Simulation summary

Within r2SCAN-L, ThSi2-type BaGe₂ (I4₁/amd) is found to have a volume of 28.3 Å³ per atom. As measured, it has a volume of 27.93 Å³/atom (diffraction). AlBN2 (Cm) was studied in rev-vdW-DF2, where its volume equals 9.1 Å³ per atom. Within HSE06, Ga4N3As (P3m1) (-3% uniaxial strain along [1-100]) is found to have a volume of 13.5 Å³ per atom. roquesite (CuInS₂) (+3% biaxial strain in the (001) plane) was studied in r2SCAN, where its volume equals 21.6 Å³ per atom. In experiments on unstrained CuInS2 (I-42d), the volume is 21.22 Å³/atom (diffraction). HfSnO4 (I-4m2) was studied in revTPSS, where its volume equals 14.1 Å³ per atom. CuAsS2 (Pnma) was studied in PET-MAD-S 1.6 (machine-learned potential), where its volume equals 19.8 Å³ per atom. Within PET-OMat-S (machine-learned potential), AgCNTe (Pnnm) is found to have a volume of 28.6 Å³ per atom. LiTaO₃ (Pm3̄m) was studied in MACE-MPA-0 (machine-learned potential), where its volume equals 12.4 Å³ per atom. Experimentally, LiTaO3 (R3c) has a volume of 10.56 Å³/atom (diffraction). ZrGaCd2 (I4/mmm) was studied in r2SCAN, where its volume equals 20.3 Å³ per atom. Rb₂NiO₂ (I4/mmm) was studied in r2SCAN, where its volume equals 22.6 Å³ per atom. In the lab, it shows a volume of 22.82 Å³/atom (diffraction). Within PBEsol, Nb₂Co (I4/mcm) (-1.5% biaxial strain in the (110) plane) is found to have a volume of 14.9 Å³ per atom. Within AM05, LuZnGa₃ (I4mm) is found to have a volume of 17.7 Å³ per atom. Within HSE06, Ba₂VO₄ (I4/mmm) is found to have a volume of 15.0 Å³ per atom. HfRuCuSi₂ (I4̄m2) was studied in TM, where its volume equals 14.3 Å³ per atom. Within PBEsol, rhombohedral Al₄C₃ (+1.2% uniaxial strain along [11-20]) is found to have a volume of 11.6 Å³ per atom. Measurements on unstrained Al4C3 (R-3m) find a volume of 11.42 Å³/atom (diffraction). Sc₂GeSb (R3̄m) was studied in MACE-MPA-0 (machine-learned potential), where its volume equals 23.3 Å³ per atom. CsKRbIrH₆ (F4̄3m) was studied in LDA, where its volume equals 15.4 Å³ per atom. GaAl6As5Bi2 (R3m) was studied in r2SCAN, where its volume equals 25.3 Å³ per atom. Within r2SCAN, YTeO (Cmce) is found to have a volume of 20.8 Å³ per atom. Ca2PdNiZn (Imm2) (at 20 GPa) was studied in r2SCAN-L, where its volume equals 16.6 Å³ per atom. Within r2SCAN, ZnSc₄C₂S (P6̄m2) is found to have a volume of 16.5 Å³ per atom. Within MACE-MPA-0 (machine-learned potential), CsMgBi (P4/nmm) is found to have a volume of 39.6 Å³ per atom. Sc₂InAlGa₂N₆ (Pm) was studied in HSE06, where its volume equals 10.3 Å³ per atom. Mo₃Ru₄Al (Cmmm) was studied in SOGGA, where its volume equals 13.9 Å³ per atom. Within PET-OMat-S (machine-learned potential), Ag₃Al₅ (P6̄m2) is found to have a volume of 16.8 Å³ per atom. La2CuGaAl6 (P4mm) was studied in HISS, where its volume equals 20.1 Å³ per atom. Within PET-OMAD-S (machine-learned potential), Y₃Sc₂GaN₆ (Cmmm) is found to have a volume of 12.7 Å³ per atom. Within SG4, Au₂PtIn (I4/mmm) is found to have a volume of 17.1 Å³ per atom. Au₂InGaSeTe₃ (P1) (at 6 GPa) was studied in HSE06, where its volume equals 26.1 Å³ per atom. ZnAl₂GeO₆ (R3) was studied in r2SCAN, where its volume equals 9.1 Å³ per atom. Within r2SCAN, Sc₆Al₂NO (Fm3̄m) is found to have a volume of 16.9 Å³ per atom. Al₃PSb₂ (P3m1) (-1.6% uniaxial strain along [0001]) was studied in r2SCAN, where its volume equals 26.1 Å³ per atom.